Computed values

the study of adsorption in HSE06 (starting from r2SCAN+rVV10's structures) gives a (10-11) slab of BaMg2P2 (P-3m1, #164) an adsorption energy of CO by HSE06 of -0.29 eV.
In the lab, AgGaSe2 (I-42d) shows a density of 5.84 g/cm³ (chalcopyrite, X-ray) and a cohesive energy of 3.651 eV per atom (mass spectrometry). r²SCAN gives chalcopyrite AgGaSe2 (I-42d) a density of 5.60 g/cm³ and a cohesive energy of 3.23 eV/atom.
the study of a defect in HSE06 (with r2SCAN+rVV10's lattice and size correction) predicts that Pd_In in β-InSe has a defect's acceptor level by HSE06, above the valence-band top of 0.50 eV and a defect's deepest level by HSE06, from the nearer band edge of 0.50 eV.
r2SCANh predicts that PbMg7Zn24O32 (P1) has a net magnetic moment of 0.00 μB per atom.
r²SCAN gives Al2Ca3N4 (C2/c, #15) a formation energy of -1.33 eV per atom.
an estimate of Ce³⁺'s light (PBEsol ΔSCF and a learned potential's force constants) predicts that Sr4Ta2O9 (P-3c1) has an estimated Stokes shift of Ce³⁺ of 0.48 eV and an estimated width of each of Ce³⁺'s two emission bands at 300 K of 285 meV.
r²SCAN predicts that a (11-1) slab of N3PSi (Cc, #9) (remark: may be polar) has a surface energy of 2.01 J/m².
a search for surface states (r2SCAN) predicts that CaO9Zr4 (C2/m, #12) (remark: may differ on a face or cut of like energy; a learned potential puts a cut that couldn't be used 0.14 J/m² lower; the crystal distorts in a learned potential) has a calculated reach of empty surface states into the gap of 0.00 eV, a calculated reach of filled surface states into the gap of 0.20 eV and a calculated part of the gap that surface states fill of 0.20 eV.
r2SCAN+U gives the (201) surface of Ni2FeO2(BO3) (Pbam) a surface energy of 1.16 J/m².
a learned potential (on structures that it relaxed and DFT didn't) gives CoGe3Ni12 (P4/mmm, #123) (ion: Ni, by: vacancy, directions: 1) a migration barrier for Ni by vacancies along the easiest path, by a learned potential of 1.06 eV.
r²SCAN gives K2Ni2C12O12·2H2O (P2_1/c, #14) a density of 2.64 g/cm³, an energy above competing phases of 124 meV/atom and a cohesive energy of 5.47 eV/atom.
As measured, HgWO4 (C2/c) has a volume of 13.47 Å³/atom (295 K, diffraction). r2SCAN+rVV10 gives HgWO4 (C2/c) a volume of 13.3 Å³ per atom.